{"compound": "Hf3Zr2Si4N", "space_group": "R3m", "method": "SevenNet-l3i5 (machine-learned potential)", "remark": "doubtful: it relaxed to a cell whose proportions differ from the given one's by over 8%", "volume per atom [Å^3/atom]": 18}
{"compound": "β-LiAl", "space_group": "No. 227", "method": "GGA-PBEsol", "volume per atom [Å^3/atom]": 16}
{"compound": "ordered W0.5Mo0.5", "space_group": "No. 65", "system": "biaxially strained by -1% in the (001) plane", "method": "EAM (force field)", "volume per atom [Å^3/atom]": 16}
{"compound": "Al12 Cu1 Ir3", "space_group": "No. 25", "system": "external pressure of 2.5 GPa", "method": "PET-OMat-S (machine-learned potential)", "volume per atom [Å^3/atom]": 15}
{"compound": "As2 Be1 Pb1", "space_group": "No. 160", "method": "LDA", "volume per atom [Å^3/atom]": 23}
{"compound": "delafossite CuInO2", "space_group": "No. 166", "system": "biaxially strained by +2.25% in the (11-20) plane", "lab value": "unstrained CuInO2 (R-3m): volume = 13.60 Å³/atom (diffraction)", "method": "GGA-PBE", "volume per atom [Å^3/atom]": 15}
{"compound": "Al1 Mo6 Pt1", "space_group": "No. 200", "method": "EAM (force field)", "volume per atom [Å^3/atom]": 16}
{"compound": "Co4 Ge6 Y1", "space_group": "No. 121", "method": "GGA-PBE", "volume per atom [Å^3/atom]": 15}
{"compound": "cotunnite (PbCl2)", "lab value": "volume = 25.91 Å³/atom (diffraction)", "method": "GGA-PBEsol", "volume per atom [Å^3/atom]": 26}
{"compound": "Ge2 Pb3 Te5", "space_group": "No. 166", "system": "biaxially strained by -1% in the (10-10) plane", "method": "PET-OMat-S (machine-learned potential)", "volume per atom [Å^3/atom]": 32}
{"compound": "wurtzite AlN", "system": "biaxially strained by -1.5% in the (0001) plane", "lab value": "unstrained AlN (P63mc): volume = 10.43 Å³/atom (diffraction)", "method": "GGA-PBEsol", "volume per atom [Å^3/atom]": 10}
{"compound": "Fe3 Ni3 O8", "space_group": "No. 44", "system": "uniaxial strain ε = -0.8% along [001]", "method": "MACE-MPA-0 (machine-learned potential)", "volume per atom [Å^3/atom]": 11}
{"compound": "Cr1 Ga1 Ge1 Mn5", "space_group": "No. 38", "method": "MACE-MPA-0 (machine-learned potential)", "remark": "doubtful: it relaxed to a cell whose proportions differ from the given one's by over 8%", "volume per atom [Å^3/atom]": 12}
{"compound": "Br4 Ge1", "space_group": "No. 215", "lab value": "Br4 Ge1 (P21/c): volume = 34.68 Å³/atom (93 K, diffraction)", "method": "r2SCAN+D3(BJ)", "remark": "doubtful", "volume per atom [Å^3/atom]": 36}
{"compound": "hcp Sc", "system": "external pressure of 4.5 GPa", "lab value": "Sc (P63/mmc) at ambient pressure: volume = 24.81 Å³/atom (diffraction)", "method": "GGA-PBE", "volume per atom [Å^3/atom]": 23}
{"compound": "hexagonal Ni2In", "space_group": "P63/mmc", "system": "at 6 GPa", "lab value": "Ni2In (P63/mmc) at ambient pressure: volume = 12.97 Å³/atom (diffraction)", "method": "LDA", "volume per atom [Å^3/atom]": 13}
{"compound": "Ga1 O3 Sc1", "space_group": "No. 161", "system": "external pressure of 7.5 GPa", "method": "GGA-PBE", "volume per atom [Å^3/atom]": 11}
{"compound": "Fe1 Li1 Nb2 O6", "space_group": "No. 25", "system": "external pressure of 8 GPa", "method": "PET-OMat-S (machine-learned potential)", "volume per atom [Å^3/atom]": 11}
{"compound": "N2 Ta1 V1", "space_group": "No. 187", "system": "external pressure of 3 GPa", "method": "GGA-PBEsol", "volume per atom [Å^3/atom]": 9}
{"compound": "LaFe2AsN", "space_group": "Cmcm", "system": "+2% biaxial strain in the (100) plane", "method": "MACE-MPA-0 (machine-learned potential)", "volume per atom [Å^3/atom]": 15}
{"compound": "InGa5AsSb5", "space_group": "Cm", "method": "r²SCAN", "volume per atom [Å^3/atom]": 29}
{"compound": "Ca1 Mg1 O1 S1", "space_group": "No. 160", "method": "MACE-MPA-0 (machine-learned potential)", "volume per atom [Å^3/atom]": 16}
{"compound": "Ag1 La1 Te2", "space_group": "No. 166", "method": "SevenNet-0 (machine-learned potential)", "volume per atom [Å^3/atom]": 32}
{"compound": "Al3 Cu1", "space_group": "No. 12", "method": "MACE-MPA-0 (machine-learned potential)", "volume per atom [Å^3/atom]": 15}
{"compound": "Ge1 La1 Nb1 O8 Si1", "space_group": "No. 119", "method": "r²SCAN", "volume per atom [Å^3/atom]": 12}
{"compound": "Nb2WVO8", "space_group": "Pmmm", "method": "PET-OMat-S (machine-learned potential)", "remark": "doubtful: it relaxed to a cell whose proportions differ from the given one's by over 8%", "volume per atom [Å^3/atom]": 12}
{"compound": "Al1 As1", "space_group": "No. 63", "lab value": "Al1 As1 (F-43m): volume = 22.67 Å³/atom (diffraction)", "method": "GGA-PBE", "remark": "doubtful", "volume per atom [Å^3/atom]": 19}
{"compound": "Bi2 Ca1 Mg2", "space_group": "No. 164", "system": "uniaxial strain ε = -4.5% along [11-20]", "lab value": "unstrained Bi2 Ca1 Mg2 (P-3m1): volume = 29.76 Å³/atom (diffraction)", "method": "WC", "volume per atom [Å^3/atom]": 29}
{"compound": "BaNbS3", "space_group": "P63/mmc", "method": "r²SCAN", "volume per atom [Å^3/atom]": 24}
{"compound": "SrCaSnZrO6", "space_group": "F-43m", "method": "GGA-PBE", "volume per atom [Å^3/atom]": 14}
{"compound": "Cd1 Hg1 Se1 Te1", "space_group": "No. 160", "method": "PBE+D3", "volume per atom [Å^3/atom]": 26}
{"compound": "As1 Li4 P3 Zn4", "space_group": "No. 215", "method": "r²SCAN", "volume per atom [Å^3/atom]": 16}